At the r2SCAN meta-GGA level, a freestanding sheet of 1T-HfSe<sub>2</sub> (3-layer-thick film) shows an E<sub>vac</sub> − E<sub>CBM</sub> of 5.1 eV.
According to rVV10, Sb incorporated on the Pb sublattice in beta-PbO (substitution level 1/16) has a theoretical largest eigenvalue gap in the neighborhood of the Fermi level of 1.748 eV and a theoretical E<sub>gap</sub> (HOMO-LUMO) of 0.000 eV. When undoped PbO (Pbcm) is measured, the band gap is 2.7 eV (at an unstated temperature).
At the DFT (PBEsol) level, SnPtS<sub>4</sub> (P3m1) shows a theoretical largest eigenvalue gap in the neighborhood of the Fermi level of 0.681 eV and a theoretical E<sub>gap</sub> (HOMO-LUMO) of 0.681 eV.
According to DFT (PBEsol), an IrRh<sub>2</sub>Al<sub>3</sub>(001) slab (C2/m) (12.6-Å-thick slab) has a work function Φ of 5.0 eV.
At the rSCAN level, a 2D form of AlCl3 (#12) (2 layers) (remark: doubtful) shows an electron effective mass of 1.14 m_0.
According to DFT (PBE), a neutral vacant O site (3-fold site) in KCuNb<sub>2</sub>O<sub>6</sub> (R32) (40-atom host supercell, chemical potentials taken from the elemental phases) has a formation energy E<sub>f</sub> of 4.4 eV.
According to DFT (PBEsol), a LiAlO<sub>2</sub>(001) slab (P4<sub>1</sub>2<sub>1</sub>2) (6.3-Å-thick slab) has an E<sub>vac</sub> − E<sub>CBM</sub> of 2.5 eV.
At the DFT (PBE) level, Hf3NbC4 (R-3m) shows a theoretical E<sub>g</sub> of 0.0 eV.
At the HSE06 hybrid DFT level, a LiBeAs(100) slab (P4/nmm) (14.9-Å-thick slab) shows an E<sub>vac</sub> − E<sub>CBM</sub> of 2.6 eV.
At the HSE06 hybrid DFT level, Ga<sub>2</sub>AlP<sub>3</sub> (P3m1) shows a theoretical largest eigenvalue gap in the neighborhood of the Fermi level of 2.334 eV and a theoretical E<sub>gap</sub> (HOMO-LUMO) of 2.334 eV.
According to PBE+D3(BJ), a sheet of WMoS4 (Pm) (4 layers) has a cleavage energy E<sub>cl</sub> of 0.6 J/m².
At the DFT (PBE) level, Bi incorporated on the Zn sublattice in LaZnPO (P4/nmm) (biaxially strained by -2.4% in the ordered crystal's own (001) plane, 1 out of 8) shows a unit-cell parameter a of 3.948 angstrom, a unit cell dimension c of 9.356 angstrom, a mean dopant–neighbour distance over the 8 closest atoms of 2.835 angstrom and a relative change in volume per atom of 2.445 %.
According to DFT (PBE), a NiAgIn<sub>4</sub>(100) slab (I422) (10.2-Å-thick slab) has a N(E) within ~0.2 eV of E<sub>F</sub> of 0.475 states/eV per atom.
At the DFT-LDA level, a sheet of Cr2I3Br3 (remark: doubtful) shows an E<sub>vac</sub> − E<sub>CBM</sub> of 5.0 eV.
At the DFT (PBEsol) level, Ag<sub>3</sub>Au<sub>5</sub>Zn<sub>8</sub> (Pm-3m) (remark: doubtful) shows a N(E) within ~0.4 eV of E<sub>F</sub> of 0.233 states/eV per atom.
At the PBE+D3(BJ) level, a freestanding sheet of NbMoS<sub>4</sub> (Cm) (1 ML) shows a N(E) within ~0.2 eV of E<sub>F</sub> of 0.489 states/eV per atom.